Computed values

SnGeSiN4 (Pm), Sb substituting for Sn (site 1 of 2), 1 in 4 | PBE+D3(BJ) (remark: doubtful: it includes the strain energy of another functional's geometry) | substitution energy E_sub: 1.6 eV
L10 MnGa (P4/mmm), (110) surface, 7.7 Å thick film | PBE | work function Φ: 4.5 eV
pyrite-type CdS₂, Br_S center, 1 out of 16 | PBEsol (remark: doubtful) | net spin magnetization integrated over the cell: 1 μB
tetragonal niobium antimonide Nb₃Sb (P4₂/mmc), Pb_Sb center, -2.4% equibiaxial strain parallel to (001), Pb doping level 12.5% | LDA | length of lattice vector a: 5.078 angstrom | unit-cell parameter c: 5.318 angstrom | mean dopant–neighbour distance over the 12 closest atoms: 2.908 angstrom | volume change per atom: 0.525 %
monoclinic copper indium aluminum oxide Cu₂InAlO₄ (C2/m), (010) surface, 7.7 Å thick film | PBE | average distance from each atom to its closest neighbor: 1.893 angstrom | z_max − z_min of the slab's atomic positions: 6.463 angstrom | minimum nearest-neighbour distance: 1.776 angstrom
monoclinic GeSi₂N₄ (P2₁/m) | LDA | minimum nearest-neighbour distance: 1.720 angstrom
trigonal Cd₆SSe₃Te₂ (P3m1), V_Te⁰ center (site 1 of 2), supercell size: 36 atoms | r2SCAN | average nearest-neighbor outward relaxation at the defect site: -0.393 angstrom | largest atomic shift in the host crystal: 0.710 angstrom
rocksalt rubidium fluoride (Fm3̄m) | r2SCAN | volume per atom: 22 Å³/atom [measured: volume = 22.43 Å³/atom (diffraction)]
tetragonal Si₂CO₂ (I4̄m2) | LDA | volume per atom: 10 Å³/atom
silicon, (110) surface, slab thickness 9.6 Å, H-passivated | LDA | calculated minimum direct band gap: 0.957 eV [measured: bulk Si (Fd-3m): smallest direct gap = 3.4 eV (300 K)]
tetragonal lanthanum copper silicide LaCu₂Si₂ (I4/mmm) | PBEsol | near-Fermi-level density of states (DOS, window half-width ≈ 0.2 eV): 0.282 states/eV per atom
monoclinic HfPtSSe₃ (Pm), V_Hf⁰ center, 24 atoms per supercell, pure elements as reference | SevenNet-0 (machine-learned potential) (remark: doubtful: it includes the strain energy of another functional's geometry) | E_form: 5.3 eV
triclinic AlGa₅P₂As₄ (P1) | HSE06@PBE | calculated band gap E_g: 1.8 eV
CaMnBi2 (P4/nmm) | PBE (remark: not the ground state) | net magnetization: 0.9 μB/atom
cubic Nb₄C₃N (Pm3̄m) | PBEsol | near-Fermi-level density of states (DOS, window half-width ≈ 0.4 eV): 0.389 states/eV per atom | highest zone-center phonon frequency of the computed cell: 601.0 cm-1
Hf4PtS8Se2 (Cm), sheet, 2 layers | PBE+D3(BJ) | average distance from each atom to its closest neighbor: 2.513 angstrom | thickness t measured between outermost atomic centres: 9.158 angstrom | average interlayer spacing: 5.864 angstrom